Computed values

Formula; Space group; Case; Functional; Remark; Highest Γ-point phonon frequency [cm⁻¹]; observed
Ni2WCu; P4/mmm; -; LDA; without LO-TO splitting; 283; -
ordered Ga0.4Al0.6Bi; I-4m2; at the lattice parameters of Ga2Al3Sb5; PET-OMat-S+D3(BJ) (machine-learned potential); without LO-TO splitting; 343; -
delta-Sb2Te; -; (10-10) in-plane biaxial strain of -0.75%; r2SCAN+D3(BJ); without LO-TO splitting; 176; Sb2Te (P-3m1): highest zone-centre phonon 162 cm⁻¹ (film, Raman at room temperature)
VW; Fd-3m; (111) in-plane biaxial strain of +0.75%; PBEsol; without LO-TO splitting; 290; -
TaB2; Pmmn; -; MACE-MPA-0 (machine-learned potential); without LO-TO splitting; 613; -
Zn3SnS4; I-42m; -; PBEsol; without LO-TO splitting; 306; -
Na3VS3Se; R3m; -; r²SCAN; without LO-TO splitting; 487; -
Ga3AlN3Sb; Cm; (001) in-plane biaxial strain of -1.2%; r²SCAN; without LO-TO splitting; 606; -
Pb2HfOS3; Immm; -; HSE06; without LO-TO splitting; 487; -
Ba2ZrSnO6; Fm-3m; -; r²SCAN; without LO-TO splitting; 778; -
Be2Si2P3As; C2; -; PET-OMat-S (machine-learned potential); without LO-TO splitting; 585; -
Mg2NiPd; Fm-3m; -; PBEsol; without LO-TO splitting; 309; -
NbOClBr2; C2; -; r2SCAN+D3(BJ); without LO-TO splitting; 650; -
Sc6Al2CO; Fm-3m; -; HSEsol; without LO-TO splitting; 586; -
MgWS4; P2/c; (100) in-plane biaxial strain of -4.5%; PBEsol; without LO-TO splitting; 455; -
SnGeSi; P3m1; -1% biaxial strain in the (0001) plane; SevenNet-l3i5 (machine-learned potential); without LO-TO splitting; 401; -
Y3AuZn2; P4/mmm; -; PBEsol; without LO-TO splitting; 163; -
ordered Ba0.5Sr0.5CuSF; P4mm; +3.6% [110]/[001] shear strain; PBEsol; without LO-TO splitting; 307; -
ordered Cd0.5Zn0.5SiSb0.5P1.5; P1; under 2 GPa; PBEsol; without LO-TO splitting; 484; -
ordered SnS0.4Se0.4Te0.2; R3m; -; r²SCAN; without LO-TO splitting; 217; -
MgZrTeO6; P312; (11-20) in-plane biaxial strain of +3%; PET-MAD-S 1.6+D3(BJ) (machine-learned potential); without LO-TO splitting; 671; -
MnFeGa; I4mm; -; PBEsol; without LO-TO splitting; 267; -
TaCu5Al4; P4/mmm; at the lattice parameters of TaRu5Al4; PET-OMat-S (machine-learned potential); without LO-TO splitting; 300; -
KScIn2I5Cl; P1; -; r²SCAN; without LO-TO splitting; 284; -